DFT results

TiCuAl$_2$ in #123 / PBEsol (remark: without LO-TO splitting) / top zone-centre optical mode: 382 1/cm
Al2AsP in R-3m / LDA (remark: without LO-TO splitting) / top zone-centre optical mode: 327 1/cm
sodium yttrium sulfide (NaYS$_2$) in #166 / PBEsol (remark: without LO-TO splitting) / top zone-centre optical mode: 272 1/cm; vs measured: highest zone-centre phonon = 279 cm⁻¹ (powder, Raman)
wurtzite aluminum nitride / PET-OMAD-S (machine-learned potential) (remark: without LO-TO splitting) / top zone-centre optical mode: 712 1/cm; vs measured: AlN (F-43m): highest zone-centre phonon = 646 cm⁻¹ (film, infrared spectroscopic ellipsometry)
In$_3$AlSb$_4$ in #215 / PBEsol (remark: without LO-TO splitting) / top zone-centre optical mode: 290 1/cm
rock-salt sodium bromide in #225, -2% axial strain in the [001] direction / PBEsol (remark: without LO-TO splitting) / top zone-centre optical mode: 162 1/cm; vs measured: NaBr (Fm-3m): highest zone-centre phonon = 135 cm⁻¹ (film, far-infrared transmission)
fluorite-type PtGa$_2$ in #225, strained +2.25% in shear between [110] and [001] / PBEsol (remark: without LO-TO splitting) / top zone-centre optical mode: 171 1/cm
CaF2-type nickel disilicide, at 4 GPa / PET-OMAD-S (machine-learned potential) (remark: without LO-TO splitting) / top zone-centre optical mode: 333 1/cm